First-principles data

r²SCAN+rVV10 gives C2 N4 Si1 (No. 118) a calculated energy band gap of 4.73 eV.

HSE06 hybrid DFT predicts that Cr1 I6 In1 Tl2 (No. 148) has a calculated energy band gap of 1.09 eV.

DFT (PBEsol) predicts that Rh2BeH2 (I4/mmm) has a calculated energy band gap of 0.00 eV.

HSE06 hybrid DFT predicts that Br4 Hg3 Po1 (No. 1) has a calculated energy band gap of 2.28 eV.

r2SCAN meta-GGA predicts that Ba1 Na1 P2 Si1 (No. 69) has a calculated energy band gap of 0.00 eV.

HSE06 hybrid DFT gives Ba6 Br2 H1 N3 (No. 164) a calculated energy band gap of 1.94 eV.

HSE06 hybrid DFT gives Ag1 Cl4 Cs5 (No. 123) a calculated energy band gap of 1.19 eV.

HSE06 hybrid DFT predicts that Cd2 O3 Rb2 (No. 14) has a calculated energy band gap of 1.95 eV.

HSE06 hybrid DFT predicts that Ca1 Ge1 O3 (No. 74) has a calculated energy band gap of 3.63 eV.

r²SCAN+rVV10 predicts that Ba1 Br1 Ca1 P1 (No. 160) has a calculated energy band gap of 1.60 eV.

r²SCAN+rVV10 gives Ca1 Cd1 I4 (No. 10) a calculated energy band gap of 2.76 eV.

HSE06 hybrid DFT gives As1 Na1 Zn1 (No. 29) a calculated energy band gap of 1.33 eV.

HSE06 hybrid DFT predicts that As2 Li4 Sr1 (No. 166) has a calculated energy band gap of 1.48 eV.

HSE06 hybrid DFT gives C2 Li1 N4 Sc1 (No. 12) a calculated energy band gap of 3.72 eV.

DD-r²SCANH with spin-orbit coupling gives monoclinic InSe (No. 12) a calculated energy band gap of 1.70 eV. In experiments on InSe (phase not stated), the band gap is 1.32 eV (0 K).

HSE06 hybrid DFT gives double perovskite Cs2AgSbCl6 (Fm-3m) a calculated energy band gap of 2.29 eV.

HSE06 hybrid DFT gives Na3VS4 (P-421c) a calculated energy band gap of 1.99 eV.

DD-r²SCANH gives Ca1 Mg2 N2 (No. 164) a calculated energy band gap of 3.89 eV. When it is measured, the band gap is 3.2 eV (trigonal P-3m1, powder, 300 K, diffuse reflectance).

r2SCAN meta-GGA predicts that F1 Mo1 O3 Rb1 (No. 1) has a calculated energy band gap of 2.55 eV.

GW (G0W0@r²SCAN) predicts that Ge3Ir2Te3 (R-3) (start: r²SCAN) has a calculated energy band gap of 0.96 eV.

HSE06 hybrid DFT predicts that Ca1 F1 N1 Sr1 (No. 216) has a calculated energy band gap of 2.63 eV.

r²SCAN+rVV10 predicts that inverse perovskite Sr3PbO has a calculated energy band gap of 0.00 eV.

HSE06 hybrid DFT gives K2 Pt1 Te2 (No. 71) a calculated energy band gap of 1.51 eV.

GW (G0W0@r²SCAN) predicts that H1 Na1 O1 (No. 8) has a calculated energy band gap of 7.25 eV.

HSE06 hybrid DFT predicts that Ca3AsCl3 (I4132) has a calculated energy band gap of 2.69 eV.

G0W0 with spin-orbit coupling predicts that alpha-GeTe (R3m) has a calculated energy band gap of 0.63 eV. Experiment gives it a band gap of 0.6 eV (distorted rock salt).

r²SCAN+rVV10 predicts that As4 Ge1 Si1 Zn2 (No. 17) has a calculated energy band gap of 1.07 eV.

r²SCAN+rVV10 predicts that Cs1 S2 Te1 Tl1 (No. 36) has a calculated energy band gap of 0.86 eV.

r²SCAN+rVV10 gives Rb4AgScF10 (P4/mmm) a calculated energy band gap of 1.37 eV.

r²SCAN+rVV10 predicts that As4 O6 (No. 217) has a calculated energy band gap of 3.42 eV. In experiments on As4 O6 (monoclinic, P21/c), the band gap is 4.0 eV.

r2SCAN meta-GGA predicts that In1 O6 Ta1 Ti1 (No. 77) has a calculated energy band gap of 2.68 eV.

HSE06 hybrid DFT predicts that Sr3PbS4 (Pmmm) has a calculated energy band gap of 2.82 eV.